Calculated properties

Gd2Os3Al [P63/mmc]
functional: r²SCAN
theoretical bandgap: 0.00 eV

yttrium gallium garnet (Y3Ga5O12)
functional: r²SCAN
shear modulus G: 90 GPa
E: 230 GPa
experiment: shear modulus = 92 GPa (garnet, single crystal, average from measured elastic constants, Brillouin scattering), Young's modulus = 235 GPa (garnet, single crystal, average from measured elastic constants, Brillouin scattering)

L12 FeNi3 [Pm-3m], (221) surface
functional: r²SCAN
E_vac − E_F: 4.55 eV

Ge4TeS3 [#2]
functional: an optimally tuned hybrid with spin-orbit coupling
theoretical bandgap: 1.34 eV

Cu3AsSe3S [#8]
functional: r2SCAN, quasi-harmonic to first order
mean linear thermal expansion coefficient at 300 K from r2SCAN: 12.1 10⁻⁶/K
average linear thermal expansion coefficient from 300 to 1000 K calculated with r2SCAN: 13.2 10⁻⁶/K
mode-averaged Grüneisen parameter at 300 K calculated with the r²SCAN functional: 1.30
isochoric temperature derivative of pressure at 300 K from r2SCAN: 2.49 MPa/K

Hg5Se4S [#160]
functional: r²SCAN
theoretical bandgap: 0.00 eV

HfGeTe [#129]
functional: the RPA on the volume (on r2SCAN's orbitals)
RPA atomic volume: 20.99 Å3/atom
experiment: volume = 21.22 Å³/atom (diffraction)

FeCr2Se4 [C2/m], (001) surface
functional: r²SCAN
ionization potential (IP): 5.21 eV

lithium aluminum telluride [#122], temperature: 300, mass of: Li, mass: 39.0
functional: Boltzmann equation in r2SCAN, with Li's mass set to 39
coherence fraction κ_C/(κ_P + κ_C) at 300 K from r2SCAN BTE calculations with one element's mass modified: 1.63 %
4-phonon to total scattering rate ratio τ_4ph⁻¹/τ_tot⁻¹ for heat-carrying modes with one element's mass rescaled (phonon BTE, r2SCAN, 300 K): 16.2 %
phonon MFP at 50% κ_L accumulation at 300 K from the r2SCAN BTE with the atomic mass of one element modified: 101.8 nm
BTE-calculated LTC along the a axis at 300 K using r2SCAN with one element assigned a different mass: 4.62 W/(m K)
κ_l,b (300 K, BTE, r2SCAN, mass substitution on one element): 4.62 W/(m K)
κ_ph ∥ c (300 K, phonon BTE, DFT-r2SCAN, modified mass for one element): 5.93 W/(m K)

CoAs2O6 [#162]
functional: r2SCAN+U
D_calc: 5.66 g/cc
E_compound − E_competing phases: -58 meV per atom

SrMgCr(PO4)2 [P-1]
functional: r2SCAN+U
shear modulus G: 48 GPa
E: 123 GPa

Sn2Sr5P6 [#55]
functional: perturbation theory (r2SCAN)
electronic relative permittivity ε_el provided to AMSET: 8.6

Cu2CoSiO5 [C2/m]
functional: Boltzmann equation in the hybrid HSE06
relative coherence contribution to the lattice thermal conductivity at 300 K (BTE, HSE06): 16.50 %
average phonon linewidth-to-frequency ratio at 300 K from the Boltzmann transport equation with HSE06: 4.81 %

MgMnFeTaO6 [R3]
functional: r2SCAN+U
max. atomic moment: 4.16 μ_B
saturation magnetization: 0.00 T
energy of the lowest non-ferromagnetic order relative to the ferromagnetic state: -15 meV per magnetic atom

Nb2C [Pnma]
functional: isotropic Eliashberg theory in r2SCAN
superconducting T_c within the isotropic approximation to Eliashberg theory: 0.0 K

Zn2(PO4)(OH) [P-1]
functional: Boltzmann equation in r2SCAN
off-diagonal fraction κ_OD/κ_L at 300 K (BTE, r2SCAN): 10.32 %
κ_L anisotropy (max/min) at 300 K from the r²SCAN phonon BTE: 1.88
κ_lat along the lowest-conductivity axis (T = 300 K, r²SCAN): 2.35 W/(m K)
average phonon linewidth-to-frequency ratio at 300 K from the Boltzmann transport equation with r2SCAN: 3.41 %
BTE-calculated mean phonon thermal conductivity κ_ph at 300 K using the r²SCAN functional: 3.60 W/(m K)